Computed values

Experimentally, Se2W (1H monolayer, P63/mmc) has a hole mass of 0.42 m_e (monolayer, doped, scanning SET compressibility). DFT (r2SCAN) gives 2H-Se2W (P63/mmc) (sheared by +3.38% between the [11-20] and [1-100] axes) a hole mass (harmonic mean over directions) of 0.841 m_e.
PET-MAD-S 1.6 (machine-learned potential) predicts that C4MoZr3 (R-3m) has a bulk modulus of 229 GPa.
DFT (r2SCAN) predicts that La2N2S2Ti (I4/mmm) has a formation energy of -2.18 eV per atom.
sX-LDA predicts that Se2Zr3 (I4/mmm) (P = 4.5 GPa) has a density of states within about 0.2 eV of the Fermi level of 0.328 states/eV per atom.
DFT (r2SCAN) gives CoHfNbSi2 (C2/m) (-3% (010) biaxial strain) a lattice constant a of 9.334 Å, a lattice constant b of 3.930 Å, a lattice constant c of 8.914 Å, a density of 9.010 g/cm³, a mean distance to the nearest neighbour of 2.383 Å and a shortest distance from Si to its first shell of neighbours of 2.229 Å.
MS-PBEl gives Ag3Au2Y3 (P-62m) (remark: doubtful: it includes the strain energy of another functional's geometry) a formation energy of -0.63 eV per atom.
MACE-MPA-0 (machine-learned potential) predicts that Mg2SSe4Zn3 (R3m) has a volume of 24.4 Å³ per atom.
DFT (r2SCAN) gives Fe2MnPdPt2 (P4mm) (in the MnFe2PdNi2 lattice) a transverse speed of sound in a polycrystal of 2.958 km/s and an elastic Debye temperature of 426.4 K.
DFT (PBEsol) predicts that γ''-NbNi3 (I4/mmm) (-2% uniaxial strain along [001]) has a density of states within about 0.2 eV of the Fermi level of 0.423 states/eV per atom, a mean Fermi velocity of 4.026 10⁵ m/s, an energy relative to the unstrained cell of 3.376 meV/atom and a uniaxial stress, positive in tension of -4.263 GPa.
DFT (r2SCAN) gives BC3Hf4 (Pm-3m) (uniaxial ε_[111] = +2.4%, ε_⊥ = 0) (remark: doubtful) an energy relative to the unstrained cell of 9.630 meV/atom.
DFT (r2SCAN) gives Co2GaHf2Pt2Zn (P-4m2) (remark: doubtful) a volume of 15.2 Å³ per atom.
Measurements on unstrained S2Sn (P-3m1) find an optical gap of 2.29 eV (300 K, piezoreflectance). DFT (r2SCAN) predicts that S2Sn (R-3m) (+2.4% axial strain in the [1-100] direction) has a calculated band gap of 1.47 eV.